| Formula | Symmetry | Case | Functional | Remark | Result | measured |
|---|---|---|---|---|---|---|
| A15 V3Sn | Pm-3n, no. 223 | - | r2SCAN+rVV10 | - | DOS within ~0.4 eV of EF 1.259 states/eV per atom | - |
| titanium monosulfide | P-6m2, no. 187 | - | PBEsol+SOC | - | calculated bandgap 0.00 eV | - |
| Heusler MnFe2Si | - | - | DFT-LDA | - | net magnetic moment μ 0.75 μB/atom | saturation moment per atom = 0.4625 μB (2 K, spontaneous magnetization) |
| half-Heusler TmPdSb | - | - | PBEsol+U | doubtful: the run may have ended in a false, metastable or unconverged electronic or spin state | DOS within ~0.4 eV of EF 1.678 states/eV per atom; near-EF spin polarization -76.77 %; largest on-site spin moment 1.568 μ_B | - |
| Ir2GaSn | P-6m2, no. 187 | - | AM05 | - | DOS within ~0.4 eV of EF 0.488 states/eV per atom | - |
| MnVRh2 | P4/mmm, no. 123 | 3 + 3 superlattice | DFT (PBEsol) | not the ground state; doubtful | DOS within ~0.4 eV of EF 1.211 states/eV per atom; largest on-site spin moment 3.114 μ_B | - |
| Li2LaYCu4P4 | P-3m1, no. 164 | 1 + 1 superlattice | r2SCAN meta-GGA | - | crystal density 5.517 g cm⁻³; average nearest-neighbour interatomic distance 2.483 Å; cell parameter a 4.002 Å; cell parameter along the c axis 13.45 Å; mean Y–neighbor distance (14 nearest neighbors) 3.069 Å; mean La–neighbor distance (14 nearest neighbors) 3.196 Å | - |
| Co3Ga | I4/mmm, no. 139 | - | DFT (PBEsol) | - | formation energy from the elements -0.10 eV per atom | - |
| ScCuSi | P6_3/mmc, no. 194 | - | rSCAN | - | calculated bandgap 0.00 eV | - |
| PbZrO3 | Amm2 | - | DFT (PBEsol) | - | mh* (harmonic average over directions) 0.563 m0 | - |
| Ti4Fe2IrRh | P4/mmm | 1 + 1 superlattice | WC | - | cell volume per atom 13.7 A^3/atom | - |
| Li2Cd2Ag | P4/m, no. 83 | 1 + 1 superlattice | PET-MAD-S 1.6 (machine-learned potential) | - | formation energy from the elements -0.21 eV per atom | - |
| MgAu2Al | P6_3/mmc, no. 194 | - | r2SCAN meta-GGA | - | crystal density 10.37 g cm⁻³; average nearest-neighbour interatomic distance 2.693 Å; cell parameter a 4.362 Å; cell parameter along the c axis 8.649 Å; mean Al–neighbor distance (6 nearest neighbors) 2.629 Å | - |
| strontium trisulfide | Aea2, no. 41 | - | DFT (PBEsol) | - | formation energy from the elements -1.08 eV per atom | - |
| NbAu3Zn2 | P4/mmm, no. 123 | - | MACE-MPA-0 (machine-learned potential) | - | formation energy from the elements -0.18 eV per atom | - |
| FrZnAs | P-6m2 | - | HSE06 hybrid DFT | - | formation energy from the elements -0.45 eV per atom | - |
| Nb2V2PdIn | Cmm2 | 2 + 2 superlattice | PET-OMAD-S (machine-learned potential) | - | formation energy from the elements -0.11 eV per atom | - |
| Cs2MnCdBr6 | P-3m1, no. 164 | 1 + 1 superlattice | DFT (PBEsol) | doubtful | mh* (harmonic average over directions) 1.622 m0 | - |
| Ca2Pt2Zn | Immm | - | r2SCAN meta-GGA | - | cell volume per atom 20.9 A^3/atom | - |
| SrAsH | R3m, no. 160 | - | DFT (PBEsol) | - | electron effective mass m* 0.34 m0 | - |
| NbMoCN | P-3m1 | 2 + 2 superlattice | PET-OMat-S (machine-learned potential) | - | B0 319 GPa | - |
| TiPdAu | Cmmm, no. 65 | 1 + 1 superlattice | DFT (PBEsol) | - | formation energy from the elements -0.60 eV per atom | - |
| Ce2CuAgO2S2 | P2_1/m, no. 11 | 2 + 2 superlattice | DFT (PBEsol) | - | crystal density 6.992 g cm⁻³; average nearest-neighbour interatomic distance 2.379 Å; cell parameter a 7.738 Å; b-axis lattice constant 3.811 Å; cell parameter along the c axis 8.853 Å; angle β between the conventional lattice vectors a and c 94.78 degrees | - |
| LaSc3As4 | Cmmm | - | r2SCAN meta-GGA | - | formation energy from the elements -1.60 eV per atom | - |
| La2ZrTiGe2 | P-4m2, no. 115 | - | MACE-MPA-0 (machine-learned potential) | - | formation energy from the elements -0.65 eV per atom | - |
| YCoBi2 | P4/nmm | - | MACE-MPA-0 (machine-learned potential) | - | cell volume per atom 23.9 A^3/atom | - |
| CoNi | P4/nmm, no. 129 | 4 + 4 superlattice | DFT-LDA | - | DOS within ~0.4 eV of EF 1.364 states/eV per atom; near-EF spin polarization -44.59 %; largest on-site spin moment 1.541 μ_B | CoNi (Fm-3m): ordered moment = 1.8 μB (for Co, neutron diffraction) |
| Hf3Zr3Ge2N | P-31m, no. 162 | 2 + 2 superlattice | HSE06 hybrid DFT | - | DOS within ~0.4 eV of EF 0.562 states/eV per atom | - |
| KGdS2 | R-3m, no. 166 | - | HSE06 hybrid DFT | doubtful: the k-points may have missed a band edge, or a crossing of bands | calculated bandgap 3.05 eV | KGdS2 (R-3m): band gap = 3.76 eV (doped, band edge in photoluminescence excitation) |
| Mg2Cd2Hg2S4TeSe | Cm | 2 + 2 superlattice | HSE06 hybrid DFT | - | mh* (harmonic average over directions) 0.387 m0 | - |
| Rb2CuAuC4 | P4/mmm, no. 123 | 1 + 1 superlattice | PET-MAD-S 1.6 (machine-learned potential) | - | B0 33 GPa | - |
| KInAs | C2/m, no. 12 | - | DFT (PBEsol) | - | electron effective mass m* 0.16 m0 | - |